{"compound": "cubic Laves phase Co2Ta", "system": "Ti substitutional on Co, 25% Ti-doped", "method": "DFT-r2SCAN", "lattice constant a [Å]": 6.853, "mean distance from the doped site to its 6 nearest neighbours [Å]": 2.372, "change in volume per atom [%]": 4.127}
{"compound": "ordered Hf0.5Ti2.5N2O3", "space_group": "Cm", "system": "S substitutional on N (site 1 of 4), 1 of 12 replaced", "method": "DFT-r2SCAN", "remark": "doubtful", "substitution energy [eV]": 1.18}
{"compound": "La3Zn2", "space_group": "I4/mmm", "system": "(1 0 1) face, 7.3 Å thin film", "method": "DFT-r2SCAN", "work function [eV]": 3.00}
{"compound": "Co3Cu3W2", "space_group": "R32", "method": "DFT (LDA)", "remark": "doubtful: it includes the strain energy of another functional's geometry", "formation energy [eV per atom]": 0.13}
{"compound": "CdFe2O4", "space_group": "I41/amd", "system": "neutral O vacancy, periodic cell with 28 atoms", "method": "PBEsol+SOC", "remark": "doubtful: the moment doesn't fit the electron count, so bands are partly filled on this k-mesh", "computed gap between filled and empty levels [eV]": 0.000}
{"compound": "ordered Sc0.625In0.25Al0.125N", "space_group": "C222", "system": "neutral Sc vacancy (site 1 of 4), vs. pure elements, 48 atoms/cell", "method": "PET-OMat-S (machine-learned potential)", "formation energy [eV]": 7.91}
{"compound": "AuMgPtSc", "space_group": "F-43m", "system": "(1 1 0) face, 9.2 Å thin film", "method": "r2SCAN+SOC", "surface energy [J/m²]": 1.19}
{"compound": "ordered In0.875Ga0.125Te0.375Se0.625", "space_group": "P3m1", "system": "neutral Se vacancy (site 2 of 5), periodic cell with 48 atoms", "method": "r2SCAN+D3(BJ)", "mean outward shift of the defect site's first shell of neighbours [Å]": -0.386, "largest shift of a host atom [Å]": 0.386}
{"compound": "tetragonal scheelite BiO4V", "experiment": "BiO4V (Pbcn): volume 13.51 Å³/atom (diffraction)", "method": "MACE-MPA-0+D3(BJ) (machine-learned potential)", "volume [Å³ per atom]": 12.9}
{"compound": "Mo2O8W", "space_group": "P-3m1", "system": "nanosheet, 1-layer slab", "method": "DFT-HSE06", "work function [eV]": 5.99}
{"compound": "Co6HfZn5", "system": "film with its surfaces parallel to the (010) planes, parent-cubic {110} orientation, thickness of about 12 Å, with replacement of the outermost zinc by lithium", "method": "N12", "density of states within about 0.2 eV of the Fermi level [states/eV per atom]": 0.920, "spin polarisation near the Fermi level [%]": -38.08, "largest spin moment on one atom [μB]": 1.121}
{"compound": "AuCaF4", "space_group": "I4/mcm", "system": "neutral Ca on the Au site, vs. pure elements, 24 atoms/cell", "method": "r2SCAN+D3(BJ)-ATM+SOC", "formation energy [eV]": -9.57}